DFT results

- wurtzite BeTe (P63mc), -1.5% biaxial strain in the (0001) plane: r²SCAN theoretical smallest direct gap 3.474 eV; vs observed: unstrained BeTe (zinc blende, F-43m): smallest direct gap 4.1 eV (300 K, optical reflection)
- Bi1 Cu3 In1 Ni3 (Pm, #6), +1% biaxial (001) strain at constant perpendicular cell length: SevenNet-l3i5 (machine-learned potential) (remark: doubtful: it relaxed to a cell whose proportions differ from the given one's by over 8%) energy relative to the unstrained cell 2.169 meV/atom, mean in-plane stress, positive in tension 2.325 GPa
- Hf1 Nb2 O8 Zr1 (C222, #21): SevenNet-0 (machine-learned potential) formation energy -2.92 eV per atom
- Li1 Ni1 (Pm-3m, #221): WC theoretical band gap 0.00 eV
- Al1 Mo2 Sn1 Ti4 (R-3m, #166): SevenNet-l3i5 (machine-learned potential) elastic constant C44 17.02 GPa
- Cd2 O4 Sn1 Zn1 (I4mm, #107), constrained to the ZnSnGe2O4 lattice: r²SCAN density of states within about 0.2 eV of the Fermi level 0.176 states/eV per atom
- Cl2 Li5 P1 S4 (Amm2, #38): PBE electron effective mass 1.25 electron masses
- O3 Sr1 Ti1 (Amm2, #38), (010)-plane biaxial strain: -2%: PBE volume 12.0 Å³ per atom; vs observed: unstrained O3 Sr1 Ti1 (Pm-3m): volume 11.91 Å³/atom (diffraction)
- Al1 I2 Pb2 Pd3 (Imm2, #44): LDA volume 24.6 Å³ per atom
- Hg3 Zn1 (Pm-3m, #221): PBEsol (remark: doubtful) mean Fermi velocity 12.13 10⁵ m/s
- O4 Si1 Ti1 (P2, #3), strained +4.5% in shear between [100] and [001]: PBEsol energy relative to the unstrained cell 1.985 meV/atom, shear stress 0.903 GPa
- Co1 Fe1 Ni1 Pd1 (Pmm2, #25): EAM (force field) shear modulus (Hill average) 50.18 GPa, Young's modulus (Hill average) 136.3 GPa, Poisson's ratio (Hill average) 0.358, longitudinal speed of sound in a polycrystal 4.891 km/s, transverse speed of sound in a polycrystal 2.302 km/s, elastic Debye temperature 334.4 K